Simulation summary

[revTPSS] Sc3Hf6Ti3AsTe23 (space group P31m): calculated band gap = 0.00 eV
[HSE06] Ba3Tm4O9 (space group #155) (remark: 4f levels left out): calculated band gap = 4.86 eV
[r²SCANh] KPbBiTeO6 (space group #4): calculated band gap = 2.94 eV
[HSE06] Na3Ge3TaSi2O14 (space group #1): calculated band gap = 5.70 eV
[HSE06] beta-NaFeO2-type CdGeN2: calculated band gap = 2.24 eV
[HSEsol] ordered In0.2Al0.8N (space group #36): calculated band gap = 4.23 eV; vs experimental value: In0.2Al0.8N (alloy, P63mc): band gap 4.24 eV (film, along c, 300 K, spectroscopic ellipsometry)
[evGW0] Ga5SbAs4 (space group I-4): calculated band gap = 1.40 eV
[r2SCAN] KNbTeO6 (space group #46): calculated band gap = 3.15 eV